Q: What does SevenNet-l3i5 (machine-learned potential) give for ordered ZnSe$_{0.5}$Te$_{0.5}$ [Pmn2$_{1}$, orthorhombic]?
A: The average volume per atom is 27 A^3/atom.

Task: estimate the rSCAN result for TaTiRu$_{2}$Rh$_{2}$Co$_{2}$ [Pmmm, orthorhombic] ((2+2) SL).
Answer: calculated E$_{g}$ 0.0 eV

Q: What does GGA-PBEsol give for intermetallic CoPtNi [P3m1, trigonal]?
A: The formation energy per atom is 0.0 eV atom⁻¹.

Task: estimate the GGA-PBE result for a freestanding sheet of NbOS (bilayer, parallel stacking, O above a hollow site).
Answer: density of states within about 0.2 eV of the Fermi energy 1.191 states/eV per atom

Task: estimate the MACE-MPA-0 (machine-learned potential) result for copper zinc oxide (CuZnO$_{2}$) [P3m1, trigonal].
Answer: formation energy per atom -1.0 eV atom⁻¹

Q: What does r2SCAN meta-GGA give for PrSbTe [P4/nmm, tetragonal] (remark: doubtful: the cell isn't fully relaxed)?
A: The formation energy per atom is -1.5 eV atom⁻¹.

Q: What does DFT-LDA give for Sn₄SSeTe₂ [Pm]?
A: The average volume per atom is 28 A^3/atom.

Task: estimate the MACE-MPA-0 (machine-learned potential) result for In$_{2}$Al$_{2}$P$_{2}$BiSb [Pm, monoclinic] ((1+1) SL).
Answer: average volume per atom 28 A^3/atom

Q: What does revPBE give for gallium aluminum oxide (GaAlO$_{3}$) [Cm, monoclinic]?
A: The formation energy per atom is -2.2 eV atom⁻¹.

When Mo (Im-3m) is measured, the density is 10.2 g/cm³ (bc cubic, 293 K) and a = 3.15 Å.
Q: What does GGA-PBEsol give for bcc Mo?
A: The ρ is 10.38 g/cm^3, the ⟨d$_{NN}$⟩ is 2.712 Å, the lattice parameter a is 3.131 Å and the mean interatomic distance between molybdenum and its 8 nearest neighbouring atoms is 2.712 Å.

Task: estimate the MACE-MPA-0 (machine-learned potential) result for HfSnGeSiO$_{8}$ [I$\bar{4}$, tetragonal] ((1+1) SL).
Answer: average volume per atom 10 A^3/atom

Task: estimate the HSE06 hybrid DFT result for a freestanding sheet of C (bilayer, parallel stacking, C above a hollow site) (remark: doubtful).
Answer: E$_{vac}$ − E$_{F}$ 4.3 eV

Task: estimate the GGA-PBEsol result for InGaN2 [P3m1].
Answer: lattice parameter a 3.351 Å, c-axis lattice parameter 5.493 Å, ρ 6.609 g/cm^3, ⟨d$_{NN}$⟩ 1.993 Å and mean interatomic distance between gallium and its 4 nearest neighbouring atoms 1.998 Å

Q: What does r2SCAN meta-GGA give for intermetallic MnCoCuAl [P4mm, tetragonal] (remark: not the ground state; doubtful: it includes the strain energy of another functional's geometry)?
A: The formation energy per atom is -0.3 eV atom⁻¹.

Q: What does PET-OMat-S (machine-learned potential) give for Pb$_{2}$Sn$_{2}$S$_{2}$TeSe [Pc, monoclinic] ((2+2) SL)?
A: The average volume per atom is 29 A^3/atom.

Task: estimate the SevenNet-0 (machine-learned potential) result for intermetallic FeCo$_{2}$Ni [P3m1, trigonal].
Answer: average volume per atom 10 A^3/atom

Q: What does PET-OMat-S (machine-learned potential) give for Co4AgAuZn2 [P2/m] (1 + 1 superlattice)?
A: The formation energy per atom is 0.2 eV atom⁻¹.

Q: What does PET-OMAD-S (machine-learned potential) give for ordered GaSb$_{0.75}$P$_{0.25}$ [P$\bar{4}$3m, cubic]?
A: The average volume per atom is 26 A^3/atom.

Task: estimate the SCAN result for a freestanding sheet of zirconium sulfide (ZrS$_{2}$) (two monolayers stacked with a 180° twist, sulfur above deeper-lying sulfur).
Answer: calculated E$_{g}$ 1.4 eV

Q: What does PBE+D3(BJ) give for a sheet of BiSbSe2Te (two layers, parallel, Se over Sb)?
A: The calculated E$_{g}$ is 0.7 eV.

Task: estimate the GGA-PBE result for Pb4S2SeTe [Pm] (remark: doubtful: it includes the strain energy of another functional's geometry).
Answer: formation energy per atom -0.5 eV atom⁻¹

Q: What does PW91 give for TaNb$_{5}$C$_{3}$N$_{3}$ [P31m, trigonal] ((1+1) SL)?
A: The density of states within about 0.4 eV of the Fermi energy is 0.406 states/eV per atom.

Task: estimate the GGA-PBEsol result for TiNbCrN3 [P-3m1].
Answer: formation energy per atom -1.2 eV atom⁻¹

Q: What does PBE+D3(BJ) give for a freestanding sheet of cadmium fluoride (CdF$_{2}$)?
A: The formation energy per atom is -2.0 eV atom⁻¹.

Q: What does GGA-PBE give for a sheet of PtSSe (two layers, turned 180°, Se over Se) (remark: doubtful)?
A: The E$_{vac}$ − E$_{CBM}$ is 5.2 eV.

Task: estimate the GGA-PBE result for intermetallic PdIr [P$\bar{3}$m1, trigonal] ((4+4) SL).
Answer: average volume per atom 15 A^3/atom

Task: estimate the GGA-PBE result for La4Sb2F4BrCl [Pmm2] (1 + 1 superlattice).
Answer: Hill shear modulus 12.26 GPa and Hill Young's modulus E$_{H}$ 34.30 GPa

Task: estimate the DFT-LDA result for a freestanding sheet of tungsten sulfide (WS$_{2}$).
Answer: formation energy per atom -1.0 eV atom⁻¹

Task: estimate the GGA-PBEsol result for Ta$_{2}$Nb$_{2}$CN$_{2}$ [I$\bar{4}$m2, tetragonal] ((1+1) SL).
Answer: ρ 11.79 g/cm^3, ⟨d$_{NN}$⟩ 2.165 Å, lattice parameter a 4.383 Å, c-axis lattice parameter 8.620 Å, mean interatomic distance between niobium and its 4 nearest neighbouring atoms 2.190 Å and mean interatomic distance between tantalum and its 4 nearest neighbouring atoms 2.173 Å

Q: What does GGA-PBEsol give for HfZrCN [P3m1, trigonal] ((2+2) SL)?
A: The density of states within about 0.4 eV of the Fermi energy is 0.250 states/eV per atom.

In the lab, HfO2 (Fm-3m) shows a volume of 11.15 Å³/atom (diffraction).
Task: estimate the MACE-MPA-0+D3(BJ) (machine-learned potential) result for cubic HfO2 [Fm-3m].
Answer: average volume per atom 11 A^3/atom

Task: estimate the optB86b-vdW result for Ni2In-type FeNiGe.
Answer: average volume per atom 12 A^3/atom